Simulation summary

| Crystal | Space group | System | Functional | Remark | Result | observed |
|---|---|---|---|---|---|---|
| Ti2Re2S7Se | P3m1 | - | PBE+D3(BJ) | - | average volume per atom 17.8 A^3/atom | - |
| Ag7In3 | P3m1 | - | PBE+D3(BJ) | - | unit-cell parameter a 2.991 Å; lattice constant c 24.62 Å; volumetric mass density 9.574 g/cm³; average nearest-neighbor distance 2.911 Å; shortest center-to-vertex distance in the In coordination polyhedron 2.980 Å; first-shell In bond distance (max.) 3.065 Å | - |
| ferroelectric LiTaO3 | R3c | +1.6% uniaxial strain along [0001] | r2SCAN+SOC | - | average volume per atom 10.6 A^3/atom | unstrained LiTaO3 (R3c): volume = 10.56 Å³/atom (diffraction) |
| γ-Zn3P2O8 | P21/c | - | PBEsol | - | calculated direct gap Eg,dir 3.675 eV | - |
| TiSi6C7 | R3m | - | GFN1-xTB (tight binding) | - | CBM effective mass 1.67 m_e | - |
| AgInI2 | - | 2D sheet, uniaxial ε = +0.8% along the shortest lattice translation | PBE | - | in-plane lateral strain -0.088 % | - |
| wurtzite SiGe | P6_3mc | +3% isotropic strain within the (0001) plane | GFN1-xTB (tight binding) | - | average volume per atom 24.2 A^3/atom | - |
| ramsdellite MnO2 | Pnma | -1.5% biaxial strain in the (001) plane | PBE+U | - | highest spin moment of any atom 2.848 Bohr magnetons | unstrained MnO2 (rutile, P42/mnm): ordered moment = 2.34 μB (for Mn, neutron scattering) |
| SnGeSeTe | Pm | uniaxially strained by -0.8% along [010] | rev-vdW-DF2 | - | energy relative to the unstrained structure 0.278 meV per atom; uniaxial stress (+ tensile, − compressive) -0.367 GPa | - |
| NbZr3O8 | Pmm2 | - | SevenNet-l3i5 (machine-learned potential) | - | bulk modulus B0 153 GPa | - |
| TaWMo2S8 | Pmm2 | - | GFN1-xTB (tight binding) | - | bulk modulus B0 59 GPa | - |
| CaPbAl4S8 | P422 | - | PET-MAD-S 1.6 (machine-learned potential) | - | bulk modulus B0 42 GPa | - |
| ZrTiSi2 | Pmc2_1 | - | PBEsol | - | density of states N(E) averaged over approximately EF ± 0.2 eV 0.296 states/eV per atom | - |
| WVSi2 | Pmm2 | - | r2SCAN+rVV10 | - | density of states N(E) averaged over approximately EF ± 0.2 eV 0.518 states/eV per atom | - |
| Ga2AlAs3 | I-4m2 | +1% uniaxial strain along [110] | PBE | without LO-TO splitting | top zone-centre optical mode 361 cm^-1 | - |
| PdSn4 | Ccce | - | r2SCAN | - | density of states N(E) averaged over approximately EF ± 0.2 eV 0.325 states/eV per atom | - |
| InBiPF | - | sheet | PBE | doubtful | electron affinity (EA) 4.83 eV | - |
| VW3 | Cmmm | +0.5% isotropic strain within the (001) plane | PBEsol | - | calculated VBM–CBM gap 0.00 eV | - |
| Ru2PtNi | P4/mmm | with the lattice vectors of Fe2PtNi | PBE | - | density of states N(E) averaged over approximately EF ± 0.2 eV 1.436 states/eV per atom; average Fermi velocity 3.399 10⁵ m/s; highest spin moment of any atom 0.000 Bohr magnetons | - |
| trigonal LiNbO3 | - | - | LDA | - | harmonic mean of the directional hole effective masses 1.853 m_e | - |
| ZrWO5 | I4mm | - | PBEsol | - | average volume per atom 19.3 A^3/atom | - |
| C15 ZrZn2 | Fd-3m | -3% uniaxial strain along [001], other dimensions held | PBEsol | - | density of states N(E) averaged over approximately EF ± 0.2 eV 1.189 states/eV per atom; energy relative to the unstrained structure 11.57 meV per atom | - |
| Zn2STe | R3m | - | Stillinger-Weber (force field) | - | bulk modulus B0 95 GPa | - |
| HfNb7N8 | P2/m | - | PBEsol | - | average nearest-neighbor distance at the 6-coordinate Hf site 2.195 Å | - |